Simulation summary

Crystal  Space group  System  Theory  Remark  Result  expt.
LaBi₂  Cmce  (1 1 0) face, 4.6 Å thick layer  r2SCAN meta-GGA  -  WF 4.14 eV  -
molybdenum phosphide  P3m1  -  DFT (PBEsol)  -  length of lattice vector a 3.210 Å; c-axis lattice parameter 3.175 Å  -
FeCoB2  I-4m2  (100) surface, 4.4 Å film  DFT (PBEsol)  -  WF 5.04 eV  -
Sr2Sc2CAs2  P-6m2  neutral Sc vacancy (6-fold site), 28-atom cell, from the pure elements  r2SCAN meta-GGA  doubtful: it includes the strain energy of another functional's geometry  defect formation enthalpy ΔH_f 4.86 eV  -
titanium monosilicide  Cmmm  (0 1 0) face, 10.3 Å thick layer  DFT-LDA  doubtful: it includes the strain energy of another functional's geometry  surface energy σ 1.57 J/m^2  -
NiIn2  I4/mcm  Au substituting for Ni, 1 in 8  TPSS  -  DOS within ~0.4 eV of E_F 0.473 states/eV per atom  -
SnGe₃Si₂N₈  Pm  Sb atom occupying a Si lattice site (site 1 of 2), sublattice concentration 1/4  SCAN  -  theoretical widest DOS gap near the Fermi level E_F 1.675 eV; theoretical HOMO-LUMO gap 0.000 eV  -
Ga₂Al₂N₃As  Cm  -  DFT (PBE)  -  theoretical band gap 0.00 eV  -
YScAl₂N₄  P1  -  MACE-MPA-0 (machine-learned potential)  -  atomic volume 11.4 Å3/atom  -
BiSb3Se2Te4  -  Ti substituting for Sb (site 2 of 3) in a sheet, 1 in 6  DFT (PBE)  doubtful  WF 4.29 eV  -
Pt  Fm-3m  (110) surface, 12.5 Å film  DFT (PBE)  -  DOS within ~0.2 eV of E_F 1.787 states/eV per atom  -
YCu4Al8  Immm  neutral Cu vacancy, 26-atom cell  SCAN  -  DOS within ~0.4 eV of E_F 0.264 states/eV per atom  -
MgCdSSe  P3m1  (112̄0) face, 8.3 Å thick layer  PBE+D3(BJ)  -  surface energy σ 0.59 J/m^2  -
AlB2-type zirconium diboride  -  -  DFT-LDA  -  atomic volume 9.8 Å3/atom  volume 10.18 Å³/atom (diffraction)
SnSSe  -  isolated sheet  DFT (PBEsol)  doubtful  ionization potential 6.00 eV  -
AgAl  R3̄m  (112̄0) face, 8.9 Å thick layer  DFT (PBE)  -  surface energy σ 0.84 J/m^2  -